Computed values

1. Cd2Zn3Te5 (space group I-4m2), +2.4% shear strain between [100] and [001]: r2SCAN+SOC strain energy per atom 1.438 meV atom⁻¹, shear stress component 0.616 GPa
2. orthorhombic Cs2AuAs (space group Cmcm), +1.5% biaxial strain in (001), no Poisson relaxation: LDA (remark: doubtful: it relaxed to a cell whose proportions differ from the given one's by over 8%) computed bandgap 0.7 eV
3. rhombohedral CsNa2InCl6 (space group R3): r2SCAN (remark: doubtful) reciprocal of the direction-averaged inverse hole effective mass 4.225 m₀
4. Mg4ZnS2Te3 (space group Imm2): PBEsol effective mass of electrons 0.19 m₀
5. orthorhombic Ta2Al5Co (space group Cmmm): PET-OMat-S (machine-learned potential) (remark: not the ground state) formation energy per atom -0.2 eV/atom
6. AuCu3 (space group Pmmm): HSE06 (remark: doubtful: it includes the strain energy of another functional's geometry) formation energy per atom 0.0 eV/atom; vs measured: AuCu3 (Pm-3m): formation enthalpy = -29 kJ/mol (320 K)
7. RhPt (space group Pm-3m): r2SCAN+SOC average DOS within approximately ±0.2 eV of the Fermi level 1.551 states/eV per atom
8. monoclinic Sr6AuN (space group C2/m): r2SCAN average DOS within approximately ±0.2 eV of the Fermi level 0.691 states/eV per atom
9. Ni2Al (space group Cmc21): PBEsol minimum optical phonon frequency ω_min at the Γ point (imaginary modes negative) 83.06 1/cm
10. cristobalite-type BPO4 (space group I-4), under 4 GPa: r2SCAN bulk elastic modulus 79 GPa; vs measured: BPO4 (I-4): bulk modulus = 56 GPa (powder, high-pressure X-ray diffraction)
11. ZrRu3C (space group Pm-3m): SOGGA average DOS within approximately ±0.2 eV of the Fermi level 0.286 states/eV per atom
12. orthorhombic InAl2NAs2 (space group Imm2): HSE06 distance from N to its farthest first-shell neighbor 1.869 angstrom
13. tetragonal NaGaGeO4 (space group I-4): PBEsol formation energy per atom -1.8 eV/atom
14. zincblende AlP, -2.4% biaxial strain in (111), no Poisson relaxation: PBEsol strain energy per atom 16.53 meV atom⁻¹, mean in-plane normal stress in the tension-positive convention -5.643 GPa
15. CsNaOsO4 (space group I-4): HSE06 computed bandgap 2.6 eV
16. YTi2N3 (space group P-3m1): vdW-DF2 average DOS within approximately ±0.2 eV of the Fermi level 0.386 states/eV per atom, Hill-averaged shear modulus GH 131.6 GPa, isotropic Young's modulus in the Voigt–Reuss–Hill (VRH) scheme 323.5 GPa, elastic constant C11 353.1 GPa, elastic constant C12 100.0 GPa, elastic constant C13 125.3 GPa
17. HfNb3CN2 (space group Imm2): r2SCAN intrinsic resistivity at 300 K 43 uOhm cm
18. tetragonal V2Pd (space group P4/nmm): r2SCAN formation energy per atom -0.2 eV/atom
19. cubic SrCaAg2 (space group Fm-3m): PET-MAD-S 1.6 (machine-learned potential) bulk elastic modulus 39 GPa
20. tetragonal MgCd2HgTe4 (space group P-42m), under 1 GPa: HISS computed bandgap 1.9 eV
21. hexagonal TiNiP (space group P-6m2): r2SCAN theoretical density 5.818 g/cm3, average nearest-neighbor distance ⟨dNN⟩ 2.313 angstrom, cell parameter a 3.667 angstrom, length of lattice vector c 3.372 angstrom, average of the 12 shortest interatomic distances from the Ti site 2.706 angstrom
22. trigonal InGa3PSb3 (space group P3m1), -1% uniaxial deformation along [0001]: PBEsol strain energy per atom 0.995 meV atom⁻¹, axial stress under uniaxial loading (tensile positive) -1.083 GPa
23. B3 ZnO, -1.2% uniaxial deformation along [001]: HSE06 atomic volume 12 A^3/atom; vs measured: unstrained ZnO (P63mc): volume = 11.80 Å³/atom (diffraction)
24. orthorhombic Au2SnSSe2 (space group Cmc21), using the Ag2SnSSe2 cell parameters: r2SCAN0 (remark: doubtful) computed bandgap 1.1 eV